PBE+D3(BJ) gives WPI in P-6m2 a theoretical density of 9.680 g/cc, a ⟨dNN⟩ of 2.616 angstrom, an a-axis lattice constant of 3.333 angstrom, a lattice parameter c of 12.19 angstrom and an average distance from the I site to its 3 nearest neighbors of 2.795 angstrom. DFT (PBE) predicts that CoS3Sn in R3c (AFM, alternating (0001) planes) has a theoretical density of 4.999 g/cc and a ⟨dNN⟩ of 2.356 angstrom. r2SCAN+D3(BJ) predicts that SnPtTe4 in P3m1 has a theoretical density of 7.986 g/cc, a ⟨dNN⟩ of 2.823 angstrom, an a-axis lattice constant of 4.081 angstrom, a lattice parameter c of 11.88 angstrom and an average distance from the Te site to its 3 nearest neighbors of 2.829 angstrom. DFT (r2SCAN) gives RbNi4In6 in P-6m2 a theoretical density of 7.735 g/cc, a ⟨dNN⟩ of 2.695 angstrom, an a-axis lattice constant of 7.596 angstrom, a lattice parameter c of 4.336 angstrom and an average distance from the Ni site to the atoms in its nearest-neighbour shell of 2.694 angstrom. DFT (PBE) gives Pb2S6ScTa in Fm-3m a theoretical density of 5.860 g/cc, a ⟨dNN⟩ of 2.632 angstrom, an a-axis lattice constant of 9.809 angstrom and an average distance from the S site to its 2 nearest neighbors of 2.452 angstrom. DFT (r2SCAN) gives AlCZr2 MAX phase in P63/mmc a theoretical density of 5.287 g/cc, a ⟨dNN⟩ of 2.486 angstrom, an a-axis lattice constant of 3.319 angstrom, a lattice parameter c of 14.58 angstrom and an average distance from the Zr site to its 3 nearest neighbors of 2.297 angstrom. Experiment gives it a density of 5.3 g/cm³ (theoretical density from lattice parameters) and a = 3.323, c = 14.57 Å (powder XRD). DFT (r2SCAN) predicts that anti-Ruddlesden-Popper OSb2Sr4 has a theoretical density of 4.700 g/cc, a ⟨dNN⟩ of 2.861 angstrom, an a-axis lattice constant of 4.989 angstrom, a lattice parameter c of 17.32 angstrom and an average distance from the Sb site to its 9 nearest neighbors of 3.493 angstrom. DFT (PBEsol) gives HfSe8Ti2Zr in P422 a theoretical density of 6.247 g/cc, a ⟨dNN⟩ of 2.514 angstrom, an a-axis lattice constant of 6.501 angstrom, a lattice parameter c of 6.272 angstrom and an average distance from the Se site to the atoms in its nearest-neighbour shell of 2.461 angstrom. DFT (LDA) predicts that AgBiLi2 in P4/mmm (P4/mmm ordering, 67% unlike pairs) has a theoretical density of 7.683 g/cc and a ⟨dNN⟩ of 2.927 angstrom. DFT (PBEsol) gives Cu2H6Li in P321 a theoretical density of 3.733 g/cc, a ⟨dNN⟩ of 1.700 angstrom, an a-axis lattice constant of 4.268 angstrom, a lattice parameter c of 3.951 angstrom and an average distance from the Cu site to its 6 nearest neighbors of 1.662 angstrom. DFT (PBE) predicts that Pd2Pt in Cmcm has a theoretical density of 14.71 g/cc, a ⟨dNN⟩ of 2.774 angstrom, an a-axis lattice constant of 3.971 angstrom, a b-axis lattice constant of 11.80 angstrom and a lattice parameter c of 3.930 angstrom. DFT (r2SCAN) gives cubic lithium iodide a theoretical density of 4.136 g/cc. When it is measured, the density is 4.08 g/cm³ (theoretical density).